Calculated properties

formula	space group	case	lab value	functional	remark	result
Zr5Ti3N8	Cmm2	Mo substituting for Zr (site 1 of 4), 1 in 10	-	PBEsol	-	density of states within about 0.4 eV of the Fermi level 0.368 states/eV per atom
W2Mo3S10	Cm	sheet, 1 layer	Mo0.6W0.4S2 (alloy, P63/mmc): optical gap 1.83 eV (film, 5.2 nm, A exciton peak in optical transmission)	rVV10	-	calculated band gap 1.64 eV
Mn3B4	Immm, no. 71	-	-	N12	-	net moment 0.76 μB/atom
CsLiMgS2	I-4m2, no. 119	-	-	HSE06	-	calculated band gap 4.35 eV
WFePt2 (110) surface	P4/mmm, no. 123	t_film = 3.8 Å	-	HSE06	doubtful: the run may have ended in a false, metastable or unconverged electronic or spin state	density of states within about 0.2 eV of the Fermi level 0.562 states/eV per atom; spin polarisation near the Fermi level -37.46 %; largest spin moment on one atom 3.463 μB
wolframite-type NiMoO4	P2/c	Rh substituting for Mo, 1 in 8	-	optPBE-vdW	not the ground state	net spin moment of the cell 15 μB; largest spin moment on one atom 1.481 μB
Sn3S2Se4	P-3m1, no. 164	As incorporated on the S sublattice (As_S), 1-in-8 replacement	-	HSE06	-	calculated gap between filled and empty levels 0.000 eV; net spin moment of the cell 1 μB; largest spin moment on one atom 0.273 μB
Ca5AuZn4	P4/mmm	(110) surface, 5.1 Å film	-	SG4	doubtful: it includes the strain energy of another functional's geometry	surface energy 0.68 J/m2